Calculated properties

Formula, Symmetry, Case, experiment, Theory, Remark, Result
Nb3Co2NiSi3, P3m1, -, -, DFT (LDA), -, average DOS within approximately ±0.2 eV of the Fermi level 0.449 states/eV per atom
SrO (strontium oxide), No. 194, -1% (11-20) biaxial strain, unstrained SrO (Fm-3m): volume 17.18 Å³/atom (diffraction), DFT (PBEsol), -, volume per atom 16 Å^3/atom
TiNi6Si, No. 123, -, -, PET-OMat-S (machine-learned potential), -, bulk modulus B0 204 GPa
Sc2Se3 (scandium(III) selenide), No. 70, -1% (001) biaxial strain, "Sc2Se3 (Fddd): a = 7.668, b = 10.846 Å (diffraction cell quoted from ICSD 651804, on the paper's own axes); unstrained Sc2Se3 (Sc2S3 type, orthorhombic, Fddd): density 4.55 g/cm³ (298 K)", hybrid DFT (HSE06), -, lattice parameter a 7.650 Å; cell length b 10.77 Å; cell parameter along the c axis 23.18 Å; calculated density 4.548 g/cm3; mean nearest-neighbour distance 2.680 Å; shortest Se–neighbor distance in the first coordination shell 2.676 Å
MgV2O5, No. 63, uniaxially strained by -1.2% along [001], -, hybrid DFT (HSE06), -, theoretical VBM–CBM gap 3.5 eV
Pd2Au5AgHg, No. 2, "P-1 chemical order, 100% hetero-pairs", -, DFT (r2SCAN), -, volume per atom 17 Å^3/atom
C4S6, No. 14, under 3 GPa, -, r2SCAN+D4, doubtful, me* 0.99 m₀
Ba4Co2AuZn, No. 187, -, -, r2SCAN+rVV10, -, formation energy per atom 0.0 eV atom⁻¹
Ba2SnTe3, No. 164, -, -, DFT (PBEsol), -, volume per atom 38 Å^3/atom
thortveitite-type Sc2Ge2O7, C2/m, -, -, DFT (PBEsol), -, theoretical minimum direct band gap 4.399 eV
NaHoO2, No. 166, -, -, rVV10+U, -, volume per atom 14 Å^3/atom
MgY2Ag, No. 11, -, -, DFT (r2SCAN), -, calculated density 4.932 g/cm3; mean nearest-neighbour distance 3.061 Å
BaSrNi2Rh4In8, No. 10, -, -, DFT (r2SCAN), -, volume per atom 22 Å^3/atom
MnFe3Co3Pt, P4mm, -2% biaxial strain in the (001) plane, -, hybrid DFT (HSE06), not the ground state, theoretical VBM–CBM gap 0.0 eV
Zr6RuCd2, No. 189, -, -, DFT (r2SCAN), -, calculated density 7.434 g/cm3; mean nearest-neighbour distance 2.873 Å; lattice parameter a 8.243 Å; cell parameter along the c axis 3.315 Å; mean bond length between the Cd site and its 9 nearest neighbours 3.078 Å
Ta5WMn4, No. 123, under 12 GPa, -, optB88-vdW, -, theoretical VBM–CBM gap 0.0 eV
ThCu2Sb2, No. 164, -, -, MACE-MPA-0 (machine-learned potential), -, C11 139.2 GPa; C12 60.72 GPa; C13 48.44 GPa; C33 111.8 GPa; C44 -15.73 GPa
Al3Te2Se2, No. 12, -, -, DFT (r2SCAN), -, lattice parameter a 12.75 Å; cell length b 3.855 Å; cell parameter along the c axis 6.821 Å; calculated density 4.950 g/cm3; mean nearest-neighbour distance 2.610 Å; angle between the a and c axes of the conventional cell 98.58 °
TiV2NbO8, No. 10, under 7.5 GPa, -, DFT (LDA), -, theoretical VBM–CBM gap 0.0 eV
YAgAl, No. 187, -, -, DFT (PBEsol), without LO-TO splitting, highest-frequency Γ mode without LO–TO splitting 277 cm-1
TaCo4Au, F-43m, -, -, DFT (PBEsol), -, theoretical VBM–CBM gap 0.0 eV
In2GaAlN4, No. 38, -, -, DFT (r2SCAN), -, theoretical minimum direct band gap 1.085 eV
MoNi2Ag, P4/mmm, -, -, DFT (LDA), doubtful: it includes the strain energy of another functional's geometry, formation energy per atom 0.1 eV atom⁻¹
Cu2ZnGeS4 (copper zinc germanium sulfide), No. 40, -, -, DFT (PBEsol), -, volume per atom 18 Å^3/atom